Simulation summary

TiNiCuAl, (110)-cut slab, ≈8 Å thick, Al → Co substitution at the outermost Al sites by GGA-PBEsol => ⟨d_NN⟩ 2.353 Å, z_max − z_min of the atomic positions 7.464 Å, separation between a replacement atom and the closest atom in the rest of the thin film 2.296 Å
HfNiSi(10-11) slab in R-3m, No. 166, film thickness 3.5 Å by GGA-PBEsol => workfunction 3.76 eV
K8Na3Tl13 in R-3m, Sr substituting for K (12-fold site), 1 in 8 by HSE => density of states within about 0.4 eV of the Fermi energy 0.208 states/eV per atom
InAl2P2As, (100) film, about 8 Å thick (on the ordered crystal's own axes) by sX-LDA => calculated E_g 1.53 eV
LaPtPdIn in P-6m2, (11-20) surface, 4.6 Å film by r²SCAN => workfunction 3.41 eV
Ga2V2O7(1 1 0) slab in C2/m, No. 12, film thickness 4.9 Å by HSE => maximum site-projected spin moment 0.793 μ_B
wurtzite LiBr(10-10) slab, film thickness 7.2 Å by LDA (remark: doubtful: it includes the strain energy of another functional's geometry) => surface energy γ 0.26 J/m^2
Hf2CS in R3m, N substituting for S, 25% N by r²SCAN => density of states within about 0.4 eV of the Fermi energy 0.206 states/eV per atom
Zr2HfMoC4 in P2/m, No. 10 by r²SCAN => lattice parameter along the a axis 5.621 Å, unit-cell parameter b 3.245 Å, unit-cell edge length c 5.621 Å, ρ 8.659 g/cm³, ⟨d_NN⟩ 2.268 Å, average bond length from Hf to its 6 closest atoms 2.283 Å
VCr7(1 0 0) slab in I4/mmm, No. 139, film thickness 4.0 Å by r²SCAN => workfunction 4.70 eV
Zr3AlC2 MAX phase in P63/mmc, O substituting for C, 1 in 12 by GGA-PBEsol => density of states within about 0.4 eV of the Fermi energy 0.312 states/eV per atom
Hf4GeC2P(11-20) slab in P-6m2, No. 187, film thickness 8.3 Å by HSE => workfunction 3.53 eV
YSc2Cu in Cmcm, (110) surface, 12.7 Å film by mBEEF => density of states within about 0.2 eV of the Fermi energy 1.158 states/eV per atom
LaNi2GeSb(1 1 0) slab in P4/nmm, No. 129, film thickness 4.3 Å by r²SCAN => workfunction 4.07 eV
Ti2MnFePt2Al2 in P-4m2, No. 115, Co_Fe, 1 in every 4 substituted by GGA-PBEsol => energy of substitution -0.12 eV
Ti3C2N in Immm, No. 71 by LDA => density of states within about 0.2 eV of the Fermi energy 0.270 states/eV per atom
Fe3B in Pnma, (010) surface, 16.3 Å film by r²SCAN (remark: doubtful) => surface energy γ 2.98 J/m^2
SrRh2Al2 in P4/nmm, No. 129 by v2-sregTM => density of states within about 0.2 eV of the Fermi energy 0.440 states/eV per atom
CaAg4P2(0 0 1) slab in P4_2/mnm, No. 136, film thickness 10.2 Å by optB88-vdW => workfunction 4.41 eV
NbS3-I by HSE06+D3 => lattice parameter along the a axis 4.949 Å, unit-cell parameter b 6.688 Å, unit-cell edge length c 9.268 Å, ρ 4.124 g/cm³, ⟨d_NN⟩ 2.229 Å, average layer spacing d_avg 9.202 Å; vs experimental value: a = 4.963, b = 6.73, c = 9.144 Å (single crystal, single-crystal X-ray diffraction, on the paper's own axes), density = 4.143 g/cm³ (distorted ZrSe3 type)
Sn2PtSe6 in C2/m, No. 12, P_Se (next to 1 Pt and 2 Sn), 1 in every 18 substituted by rVV10 => energy of substitution 0.99 eV
Au4Ag3Bi in Pmma, No. 51, Li_Au (site 1 of 2), 1 in every 16 substituted by HSE => energy of substitution -0.81 eV
PtNi5(1 1 0) slab in P4/mmm, No. 123, film thickness 5.5 Å by r²SCAN => surface energy γ 2.35 J/m^2
Zr2IrZn(0 1 0) slab in P2_1/m, No. 11, film thickness 8.6 Å by optB88-vdW => workfunction 3.37 eV